hcp Cu in P63/mmc, (0001) surface, 4.1 Å film / GGA-PBE / work function 4.73 eV [expt.: Cu (Fm-3m): work function 4.5 eV (photoelectric)]
Zr2HfCN2 in Imm2, no. 44, (010)-oriented surface, film thickness 9.1 Å / GGA-PBE / work function 2.48 eV
germanium antimonide (GeSb) in Fm-3m, no. 225, (001)-oriented surface, film thickness 5.7 Å / MS2 / work function 4.62 eV
aluminium (Al), thin film exposing the (110) face, thickness ≈ 7 Å, Fe substituted for the outermost Al / PW91 / work function 4.80 eV
NiAs-type CuSn, (10-10)-oriented surface, film thickness 14.6 Å / GGA-PBE / work function 4.25 eV
L12 PtNi3 in Pm-3m, (111) surface, 6.3 Å film / r²SCAN / work function 4.84 eV
WP, (100) film, about 9 Å thick, with N for the outermost P / PW91 / work function 4.77 eV
Ge3C in R3m, no. 160, (11-20)-oriented surface, film thickness 5.4 Å / GGA-PBEsol / work function 4.68 eV
silver iron arsenide (AgFeAs) in P4/nmm, no. 129, (001)-oriented surface, film thickness 12.2 Å / DFT-LDA (remark: doubtful) / work function 3.94 eV
intermetallic Pd3Zn in P6_3/mmc, no. 194, (0001)-oriented surface, film thickness 9.0 Å / GGA-PBEsol / work function 4.99 eV
tantalum(IV) sulfide (TaS2) in R-3m, no. 166, freestanding sheet, 3-layer stack / PBE+D3(BJ) / work function 5.09 eV [expt.: TaS2 (P63/mmc): work function 5.6 eV]
intermetallic Li3Ag in P6_3/mmc, no. 194, (0001)-oriented surface, film thickness 9.3 Å / GGA-PBEsol / work function 3.46 eV